We ran r2SCAN+rVV10 on triclinic C$_{10}$H$_{11}$NO$_4$ (space group P$\bar{1}$, triclinic) and found that its formation energy is -0.4 eV atom⁻¹.
When tetragonal Ca$_5$Mg$_4$In (space group P4/mmm, tetragonal) is calculated with DFT-r2SCAN, the interband imaginary permittivity ε″ at 3 eV is 5.6 and the interband imaginary permittivity ε″ at 5 eV is 2.2.
When monoclinic Ra$_2$Cu$_2$PaSe$_5$ (space group C2/m, monoclinic) is calculated with r2SCAN+rVV10, the formation energy is -1.5 eV atom⁻¹.
When C6H4CoN4O2 (space group P212121) is calculated with r2SCAN+rVV10, the effective electron mass in the a direction is 34 m₀.
When HfZrCoSi2 (space group C2/m) is calculated with DFT-r2SCAN, the elastic stiffness constant C$_{46}$ is -0.9 GPa.
We ran r2SCAN+U on hexagonal strontium manganite (space group P6$_3$mc, hexagonal) and found that its average electron effective mass is 3.60 m₀.
We ran r2SCAN+rVV10 on triclinic BaAg$_2$RuBr$_8$ (space group P$\bar{1}$, triclinic) and found that its in-plane effective electron mass m*$_e$,∥ is 12 m₀, its electron effective mass for density of states calculations is 8.0 m₀, its conduction-band effective DOS at room temperature is 5.7e+20 cm⁻³, its gap to the next-higher conduction band in the same spin channel is 0.00 eV, its hole eff. mass is 2.8 m₀ and its in-plane effective mass of holes is 2.9 m₀.
When monoclinic Ta$_5$NbC$_6$ (space group C2/m, monoclinic) is calculated with DFT-r2SCAN, the shear elastic modulus is 229 GPa, the elastic modulus (E) is 560 GPa, the Poisson's ratio σ is 0.22, the density is 13.3 g/cm³, the bulk modulus B is 335 GPa and the universal anisotropy is 0.27.
When monoclinic Rb$_5$KO$_3$ (space group P2/m, monoclinic) is calculated with r2SCAN+rVV10, the volume per atom is 24 Å³ per atom.
When Sr3B2S6 (space group C2/m) is calculated with DFT-r2SCAN, the volume per atom is 24 Å³ per atom. When Sr3B2S6 (C2/c) is measured, the volume is 23.05 Å³/atom (diffraction).
When SrZn2P2 (space group P-3m1) is calculated with DFT-r2SCAN, the zinc 3d occupation number per atom is 10, the band center ε_3d − E$_{VBM}$ of occupied Zn states is -7.25 eV, the phosphorus 3p occupation number per atom is 4.8 and the band center ε_3p − E$_{VBM}$ of occupied P states is -2.68 eV.
When orthorhombic Ba$_5$Sr$_6$ (space group Immm, orthorhombic) is calculated with DFT-r2SCAN, the maximum ρλ over the transport axes is 97.6 ×10⁻¹⁶ Ω m² and the current spin polarization is 22 %.
We ran DFT-r2SCAN on Pb2As3O6Br (space group P21/m) and found that its principal EFG component V$_{zz}$ at the Br site is -5.62 ×10²¹ V/m², its Br quadrupolar asymmetry parameter η$_Q$ is 0.09, its magnitude of C$_Q$(Br) is 41.9 MHz and its highest Br NQR frequency is 21.0 MHz.
We ran DFT-r2SCAN on monoclinic AuSi (space group C2/m, monoclinic) and found that its DOS at E$_F$ is 0.079 per eV per atom.
We ran r2SCAN with spin–orbit coupling on BaLaAgCl6 (space group P-31c) and found that its spin-splitting energy ΔE (VB) is 0.00 meV, its linear-in-k valence-band spin-splitting parameter is 0.00 eV Å, its spin splitting Δ$_{CB}$ is 0.00 meV and its conduction-band spin-splitting coefficient α is 0.00 eV Å.
We ran DFT-r2SCAN on KAgHfSeS2 (space group P21/m) and found that its computed E$_{gap}$ is 0.7 eV.
When orthorhombic Sc$_4$C$_2$As (space group Cmcm, orthorhombic) is calculated with DFT-r2SCAN, the incompressibility is 121 GPa.
When AgNi2VSe4 (space group P-42m) is calculated with DFT-r2SCAN, the shortest Ni–Se distance is 2.33 angstrom, the shortest V–Se distance is 2.35 angstrom and the shortest Ag–Se distance is 2.63 angstrom.
When monoclinic La$_8$Ir$_4$Pt (space group C2/m, monoclinic) is calculated with DFT-r2SCAN, the magnetic moment is 0.0 μB/atom.
We ran DFT-r2SCAN on tetragonal Cs$_4$CaF$_5$ (space group I4/m, tetragonal) and found that its shortest Ca–F distance is 2.25 angstrom and its shortest Cs–F distance is 3.05 angstrom.
When orthorhombic Mn$_4$Co$_3$Pt (space group Pmmm, orthorhombic) is calculated with DFT-r2SCAN, the Mn 3d partial density of states at the Fermi level per eV per Mn atom is 0.61, the Co 3d partial density of states at the Fermi level per eV per Co atom is 0.81 and the Pt 5d partial density of states at the Fermi level per eV per Pt atom is 0.33.
We ran DFT-r2SCAN on monoclinic Zr$_3$CoAu (space group C2/m, monoclinic) and found that its formation energy is -0.3 eV atom⁻¹.
We ran DFT-r2SCAN on monoclinic Y$_2$Sc$_3$Se$_6$ (space group C2/m, monoclinic) and found that its formation energy is -2.0 eV atom⁻¹.
When FrNa5P2 (space group Immm) is calculated with r2SCAN+rVV10, the average electron effective mass is 0.13 m₀.
We ran DFT-HSE06 on orthorhombic RuTa$_2$O$_7$F (space group Cmmm, orthorhombic) and found that its computed E$_{gap}$ is 1.8 eV.
When CsTlSeO3 (space group P-3m1) is calculated with DFT-r2SCAN, the hole eff. mass (ab plane) is 0.98 m₀ and the m*$_h$,∥c is 10 m₀.
We ran DFT-r2SCAN on monoclinic Sc$_2$PdSn$_2$ (space group C2/m, monoclinic) and found that its shortest Pd–Sn distance is 2.61 angstrom and its shortest Sc–Sn distance is 2.97 angstrom.
When orthorhombic Rb$_7$Au$_5$O$_2$ (space group Immm, orthorhombic) is calculated with DFT-r2SCAN, the density is 6.11 g/cm³.
When monoclinic Gd$_2$Y$_2$CBr$_5$ (space group C2/m, monoclinic) is calculated with DFT-HSE06, the computed E$_{gap}$ is 0.0 eV.
We ran DFT-r2SCAN on cubic MgZrIrPt (space group F$\bar{4}$3m, cubic) and found that its ħω_p is 5.87 eV, its rms band velocity at the Fermi level is 6.95 ×10⁵ m/s and its interconnect figure of merit ρλ is 10.3 ×10⁻¹⁶ Ω m².
When Y5Ni2Ga (space group I4/mcm) is calculated with DFT-r2SCAN, the computed E$_{gap}$ is 0.0 eV.
We ran DFT-r2SCAN on orthorhombic Ba$_4$Cu$_2$Sc$_2$O$_9$ (space group Fmmm, orthorhombic) and found that its splitting between the top valence band and the next same-spin band is 0.00 eV.